r2SCAN gives Ga4BaO7 [Pmn21] ((001) in-plane biaxial strain of -1%) a hole mass (harmonic mean over directions) of 2.544 m_e, an energy relative to the unstrained cell of 1.195 meV/atom and a mean in-plane stress, positive in tension of -1.006 GPa. rev-vdW-DF2 predicts that SO2Cl2 [Fdd2] (remark: doubtful: it relaxed to a cell whose proportions differ from the given one's by over 8%) has a hole mass (harmonic mean over directions) of 6.082 m_e. TASK predicts that rhombohedral tungsten disulphide has a hole mass (harmonic mean over directions) of 0.686 m_e. In experiments on WS2 (single layer, P63/mmc), the hole mass is 0.39 m_e (monolayer, film, 300 K, parabolic fit of ARPES bands). LDA predicts that HfBaSb2O8 [C2/m] ((001) in-plane biaxial strain of +0.75%) (remark: doubtful) has a hole mass (harmonic mean over directions) of 3.436 m_e. SCAN+rVV10 predicts that BiTiBaNaO6 [F-43m] ((001) in-plane biaxial strain of +1%) (remark: doubtful) has a hole mass (harmonic mean over directions) of 1.335 m_e. BLYP gives ZnTl2F4 [I4/mmm] a hole mass (harmonic mean over directions) of 1.753 m_e. PBEsol predicts that GeSn3S7Se [R3m] (remark: doubtful) has a hole mass (harmonic mean over directions) of 0.731 m_e. MGGAC predicts that Hf2TeSH2Br2 [Pm] has a hole mass (harmonic mean over directions) of 0.773 m_e and a median energy of the optical transitions of 5.840 eV. r2SCAN+D3(BJ) gives O1-nickel(IV) oxide [P-3m1] (remark: doubtful) a hole mass (harmonic mean over directions) of 3.414 m_e. PBEsol predicts that Li2MgCdP2 [P-4m2] has a hole mass (harmonic mean over directions) of 0.278 m_e, a shear modulus (Hill average) of 41.27 GPa, a Young's modulus (Hill average) of 100.2 GPa, an elastic constant C11 of 115.7 GPa and an elastic constant C12 of 28.67 GPa. TASK gives Rb4KNaLi2Te4 [I-42m] (remark: doubtful) a hole mass (harmonic mean over directions) of 1.500 m_e. PBEsol gives NbAlLu2O7 [Cm] ((001) in-plane biaxial strain of -0.8%) (remark: doubtful) a hole mass (harmonic mean over directions) of 1.774 m_e. PBEsol gives Na3Ba3Sb2Bi [P-62m] (P = 3 GPa) a hole mass (harmonic mean over directions) of 0.194 m_e. r2SCAN gives AgKRbP [P21/m] (remark: doubtful) a hole mass (harmonic mean over directions) of 2.727 m_e. vdW-DF predicts that PbZrSi2O7 [C2] (remark: doubtful) has a hole mass (harmonic mean over directions) of 1.832 m_e. PBEsol gives BaNaTeF [P4/nmm] (remark: doubtful) a hole mass (harmonic mean over directions) of 0.690 m_e. rev-vdW-DF2 gives CN6O [Pnma] ((001) in-plane biaxial strain of +0.75%) (remark: doubtful) a hole mass (harmonic mean over directions) of 3.500 m_e. r2SCAN gives Co7Na4O16 [P21] (remark: doubtful: the gap is so narrow that the bands may be inverted) a hole mass (harmonic mean over directions) of 5.257 m_e. LDA gives Ca2Ge4Se3S3 [P2/m] (using the Ca2Sn4Se3S3 cell parameters) a hole mass (harmonic mean over directions) of 0.283 m_e. r2SCAN predicts that Cs4Ca4AsPSb2 [Aem2] has a hole mass (harmonic mean over directions) of 2.723 m_e and an energy relative to the I4mm order of -4.831 meV/atom. PBEsol predicts that AlGa4P5 [R3m] ((0001) in-plane biaxial strain of +2.4%) has a hole mass (harmonic mean over directions) of 0.228 m_e, an energy relative to the unstrained cell of 13.11 meV/atom and a mean in-plane stress, positive in tension of 4.300 GPa. PBEsol gives RhBiS [P213] (at 3 GPa) a hole mass (harmonic mean over directions) of 0.362 m_e. PBEsol predicts that BiK3As6Se12 [P-3] ([1-100] axis strained uniaxially by +2%) (remark: doubtful) has a hole mass (harmonic mean over directions) of 1.316 m_e. PBEsol predicts that Al7P4Sb3 [R3] ((11-20) in-plane biaxial strain of -2%) has a hole mass (harmonic mean over directions) of 0.318 m_e, an energy relative to the unstrained cell of 8.418 meV/atom and a mean in-plane stress, positive in tension of -2.829 GPa. optPBE-vdW predicts that andalusite (Al2SiO5) has a hole mass (harmonic mean over directions) of 3.234 m_e. HSE06 gives BaSbO3 [C2/m] ([001] axis strained uniaxially by +0.75%) (remark: doubtful) a hole mass (harmonic mean over directions) of 0.597 m_e. PBEsol+D3 gives C4H4Cl2 [P-1] (P = 6 GPa) (remark: doubtful) a hole mass (harmonic mean over directions) of 1.796 m_e. GFN1-xTB (tight binding) predicts that GeSi5 [P-3m1] ([0001] axis strained uniaxially by -2%) (remark: doubtful: the gap is so narrow that the bands may be inverted) has a hole mass (harmonic mean over directions) of 0.242 m_e. r2SCAN gives InGe3O6H3 [R3m] (remark: doubtful) a hole mass (harmonic mean over directions) of 1.901 m_e. rVV10 gives C4H10 [P21/c] (-3.6% biaxial strain in the (001) plane, other dimensions held) (remark: doubtful: two programs disagree under rVV10) a hole mass (harmonic mean over directions) of 1.954 m_e. r2SCAN+SOC predicts that C4H7I2NTe2 [Cc] ([001] axis strained uniaxially by +3.6%) has a hole mass (harmonic mean over directions) of 3.193 m_e. LDA gives cadmium metastannate [R-3c] a hole mass (harmonic mean over directions) of 2.117 m_e.